Simulation summary

compound	space group	case	functional	mean atomic volume [Å3/atom]	observed
scheelite-type W2BiNaO8	I-4	-	r²SCAN	13.2	-
cubic NbCs3Se4	I-43m	-	HSE06	42.1	NbCs3Se4 (Pnma): volume = 39.27 Å³/atom (293 K, diffraction)
hexagonal Ta5Ge3B	P63/mcm	spin-paired calculation	PBE	15.4	-
monoclinic Mo3Th2Si4	P21/c	-	r²SCAN	18.0	-
monoclinic TlCsSe2	C2/c	-	PBE	42.1	-
rhombohedral TlSbF6	R-3m	-	r²SCAN	16.7	-
RaB3O5Cl	P-421m	-	r²SCAN	14.5	-
hexagonal GdCe2Si6	P6/mmm	-	r²SCAN	19.6	-
cubic LiClO4	F-43m	-	PBE	20.2	LiClO4 (Pnma): volume = 11.91 Å³/atom (173 K, diffraction)
orthorhombic PbTh	Cmcm	-	r²SCAN	32.0	PbTh (I41/amd): volume = 29.15 Å³/atom (diffraction)
Au2Al	Pnma	-	r²SCAN	16.5	-
La3Ni2Sn7	Cmmm	-	r²SCAN	25.0	-
monoclinic Cu2O4Se	C2/m	-	r²SCAN	13.3	-
PdF2	Pbca	-	r²SCAN	14.4	PdF2 (P42/mnm): volume = 13.64 Å³/atom (diffraction)
cubic PtBiBr	F-43m	-	r2SCAN+rVV10	29.0	-
K4Sc3SbS8	C2/m	-	r2SCAN+rVV10	23.4	-
monoclinic NaCl2	C2/m	-	r²SCAN	25.1	-
orthorhombic Sn2LaLi	Cmcm	spin-paired calculation	r²SCAN	25.3	-
orthorhombic AgCs2AsSe4	Fddd	-	r2SCAN+rVV10	34.3	-
hexagonal ScSe	P63/mmc	-	r²SCAN	20.6	ScSe (Fm-3m): volume = 20.09 Å³/atom (diffraction)
CaBiO2Cl	I4mm	-	r2SCAN+rVV10	18.2	-
KAg2ZrF8	P-1	-	r²SCAN	15.7	-
triclinic Te3SeO8	P-1	-	r2SCAN+D4	14.7	volume = 14.64 Å³/atom (diffraction)
tetragonal NiW4P	P4/mcc	-	r²SCAN	14.0	-
InGaS2	P-6m2	-	rev-vdW-DF2	24.3	-
Ag2SnTe2	R-3m	-	HSEsol	27.2	-
orthorhombic AlMgSc	Cmmm	-	r²SCAN	20.2	-
tetragonal Ni12Y	I4/mmm	-	PBE	12.2	-
PbI2	P3m1	-	PBE	49.5	volume = 41.84 Å³/atom (diffraction)
Nb2Mn3Fe	P63/mmc	-	r²SCAN	13.9	-
K2MoF5	P4/mmm	-	r2SCAN+U	18.9	-
tetragonal LiBF4	I41/amd	-	PBE0	10.1	LiBF4 (P3121): volume = 12.67 Å³/atom (200 K, diffraction)